## rhombohedral Cd3BeSeTe3 [R3m]
HSE06 results
calculated smallest direct gap: 1.340 eV

## hexagonal TiTe2 [P6_3/mmc]
HSE06 results
calculated band gap: 0.00 eV
observed: TiTe2 (P-3m1): band gap = 0 eV (metallic, no gap)

## α-SnS
PBEsol results
calculated smallest direct gap: 0.683 eV
observed: smallest direct gap = 1.3 eV (alpha-SnS, orthorhombic Pnma, single crystal, 300 K, spectroscopic ellipsometry)

## triclinic InGa2AlSb3As [P1]
AM05 results
remark: doubtful: it includes the strain energy of another functional's geometry
energy of formation: -0.14 eV per atom

## Pt4Pd6LiCu [I4/mmm]
r2SCAN+rVV10 results
energy of formation: -0.10 eV per atom

## tetragonal Zr4PtCu [I422]
PBEsol results
elastic constant C33: 193.6 GPa
elastic constant C44: 34.91 GPa
Drude plasma energy (mean over directions): 3.197 eV
Drude plasma energy (in the basal plane): 2.878 eV
Drude plasma energy (along c): 3.754 eV
resistivity times mean free path, ρλ (mean over directions): 14.47 10⁻¹⁶ Ω m²

## hexagonal Hf4GeC2S [P-6m2]
PBEsol results
volume: 15.0 Å³ per atom

## hexagonal Co3N
HISS results
remark: doubtful: the cell isn't fully relaxed
net moment: 1.57 μB per atom

## orthorhombic Al3B2As5 [Imm2], +3% biaxial strain in the (100) plane, other dimensions held
PET-MAD-S 1.6+D3(BJ) (machine-learned potential) results
remark: without LO-TO splitting
top optical phonon: 560 cm⁻¹

## rhombohedral Pt3Cu2 [R-3m]
MEAM (force field) results
elastic constant C44: 44.35 GPa
Poisson's ratio (Hill average): 0.379
longitudinal speed of sound in a polycrystal: 4.111 km/s
transverse speed of sound in a polycrystal: 1.815 km/s
elastic Debye temperature: 252.6 K

## monoclinic CsCuAlF6 [C2]
v2-sregTM results
largest spin moment on one atom: 0.764 μB

## TiZr5 [C2/m]
r2SCAN-L results
density of states within about 0.2 eV of the Fermi level: 1.801 states/eV per atom